[DFT-PBE] MgPt3N3F3 (Pm, No. 6), biaxially strained by -1% in the (001) plane: unit cell dimension a = 6.270 angstrom, lattice parameter b = 2.990 angstrom, unit-cell edge length c = 7.709 angstrom, ρ_calc = 8.566 g/cc, mean nearest-neighbor separation = 1.919 angstrom, shortest Pt–neighbor distance in the first coordination shell = 1.811 angstrom
[DFT-PBEsol] O3-NaRhO2, biaxially strained by +3% in the (0001) plane (remark: without LO-TO splitting): highest-frequency Γ mode without LO–TO splitting = 483 cm-1
[DFT-PBEsol] CoAuSi2As2 (R3m, No. 160) (remark: doubtful): average distance from the Au site to its 8 nearest neighbors = 2.670 angstrom
[DFT-PBE] GaB2N2P (P3m1, No. 156), in the AlB2N2P lattice: calculated Eg (direct) = 0.972 eV
[DFT (LDA)] Si2CO6 (C2, No. 5), biaxially strained by -1.5% in the (001) plane: unit cell dimension a = 7.360 angstrom, lattice parameter b = 4.730 angstrom, unit-cell edge length c = 5.088 angstrom, ρ_calc = 3.079 g/cc, mean nearest-neighbor separation = 1.477 angstrom, shortest O–neighbor distance in the first coordination shell = 1.374 angstrom
[r2SCAN+D3(BJ)] CuBiSCl2 (Cmcm): unit cell dimension a = 4.011 angstrom, lattice parameter b = 12.55 angstrom, unit-cell edge length c = 8.473 angstrom, ρ_calc = 5.847 g/cc, mean nearest-neighbor separation = 2.543 angstrom; vs experimental value: a = 3.978, b = 12.763, c = 8.604 Å (orthorhombic Cmcm, precession-assisted 3D electron diffraction, on the paper's own axes)
[MACE-MPA-0 (machine-learned potential)] CGeSi14 (P-42m): elastic stiffness c44 = 60.14 GPa
[DFT-PBEsol] K4HgCS (R3m), -1% biaxial strain in the (0001) plane: V/N = 29.4 Å^3/atom
[BLYP] Si2GeO6 (C222, No. 21), biaxially strained by +1.6% in the (001) plane: calculated Eg (direct) = 4.753 eV
[DFT (LDA)] MoNbSe4 (P-6m2, No. 187): density of states within about 0.2 eV of the Fermi energy = 0.471 states/eV per atom
[DFT-PBE] zirconium orthogermanate (P2/c, No. 13): calculated bandgap = 3.31 eV
[mBJ] SnGeS4 (I-4): me* = 0.54 m_e